## LiAgHgTaTe4 in P222, no. 16
DFT-PBEsol results
volume per atom: 36 Å^3/atom

## InAl7As7P in Cm, -1.5% biaxial strain in the (100) plane
SevenNet-0 (machine-learned potential) results
volume per atom: 23 Å^3/atom

## Mo4GaPbC2 in P-6m2
r2SCAN-L results
calculated electronic band gap: 0.0 eV

## C6H10Br2HgN2S4 in P-1, no. 2
PET-MAD-S 1.6+D3(BJ) (machine-learned potential) results
volume per atom: 14 Å^3/atom
experiment: volume 14.02 Å³/atom (293 K, diffraction)

## Ta4IrAu3Al4 in Amm2, no. 38, under 10 GPa
TASK results
DOS within ~0.4 eV of E_F: 0.429 states/eV per atom

## Pb2AgCuS2F2 in P-4m2, no. 115
GW (G0W0@PBE) results
threshold energy for strong absorption (10 per micrometer): 1.978 eV
589 nm reflectivity: 33.27 %
refractive index n (λ = 589 nm): 3.465
Im(ñ) at 589 nm: 0.913
refractive index n (λ = 193 nm): 2.147
Im(ñ) at 193 nm: 1.789

## RbCdCl2Br in P4/mmm, no. 123
r2SCAN+D3(BJ) results
electron band mass: 0.25 m_e

## Li2CdSiSe2Te2 in Fmm2, no. 42
DFT-PBEsol results
G_Hill: 12.26 GPa
Young's modulus E in the Hill approximation: 32.71 GPa
ν_VRH: 0.334
aggregate compressional wave velocity V_P: 3.322 km s⁻¹
aggregate shear-wave velocity V_S: 1.659 km s⁻¹

## Mn8Cr in I4/mmm
PET-OMat-S (machine-learned potential) results
volume per atom: 11 Å^3/atom

## BaCaMnCoO5 in I4/mmm, no. 139
optPBE-vdW results
total magnetic moment per atom: 0.5 μB per atom

## Cr3Ru in Cmcm, no. 63
DFT-PBEsol results
remark: doubtful
total magnetic moment per atom: 0.3 μB per atom

## Mg7CuO8 in P4/mmm
r2SCAN+rVV10 results
DOS within ~0.4 eV of E_F: 0.073 states/eV per atom
spin polarization P close to the Fermi level: -75.49 %
maximum site-projected spin moment: 0.641 μ_B